Simulation summary

Crystal, Symmetry, Case, Functional, Formation energy [eV/atom], measured
MgZn2N2, P-3m1, -, DFT-r2SCAN, -0.32, -
monoclinic Cu2SiSe3, "Cc, no. 9", -, r²SCANh, -0.41, -
monoclinic ZrHfSr2Se2S4, "P21/m, no. 11", -, r²SCANh, -2.06, -
tetragonal InZn2AgSe4, "I-4, no. 82", -, r²SCAN+rVV10, -0.65, -
MoRu2Zn, Fm-3m, -, DFT-HSE06, -0.18, -
tetragonal PtMnO4, "I41md, no. 109", -, DFT-r2SCAN, -1.30, -
orthorhombic NiV3B5, "Cmcm, no. 63", -, DFT-r2SCAN, -0.72, -
orthorhombic Cu3O2, "Cmmm, no. 65", -, r²SCAN+U, -0.61, -
cubic Fe7Ti5Sb4, "P-43m, no. 215", -, DFT-r2SCAN, -0.13, -
Al3AsS6, P63, -, DFT-r2SCAN, -0.94, -
layered antiperovskite Na4OI2, -, -, r²SCAN+rVV10, -1.46, -
orthorhombic Th3GaN5, "Pnma, no. 62", non-spin-polarized, r²SCANh, -1.48, -
monoclinic Mo2SiSe2S4, "P21/c, no. 14", -, r²SCAN+rVV10, -0.82, -
orthorhombic Ga3Ni2Ge, "Pnma, no. 62", -, DFT-r2SCAN, -0.30, -
VIrGe, F-43m, -, DFT-HSE06, -0.64, -
ZrBeB, P63/mmc, -, DFT-r2SCAN, -0.63, -
tetragonal SnIn2Cd, "P4/mmm, no. 123", -, DFT-r2SCAN, 0.09, -
rhombohedral TiHf3N4, "R-3m, no. 166", -, DFT-r2SCAN, -1.88, -
trigonal Zr9O2N4, "P-3c1, no. 165", -, DFT-r2SCAN, -1.83, -
triclinic Sn4Si2TeSe2S5, "P1, no. 1", -, r²SCAN+rVV10, -0.53, -
Ni3TeO6, Ia-3, -, DFT-r2SCAN, -1.14, "Ni3TeO6 (R3): formation enthalpy = -1265 kJ/mol (powder, 298 K, transpiration vapour pressure)"
tetragonal ZnRu3Si4, "P-4n2, no. 118", -, DFT-HSE06, -0.65, -
monoclinic Lu4Li3Na3O9, "Cm, no. 8", -, DFT-HSE06, -2.71, -
orthorhombic IrCoGd2B4, "Pmn21, no. 31", -, r²SCAN+rVV10, -0.60, -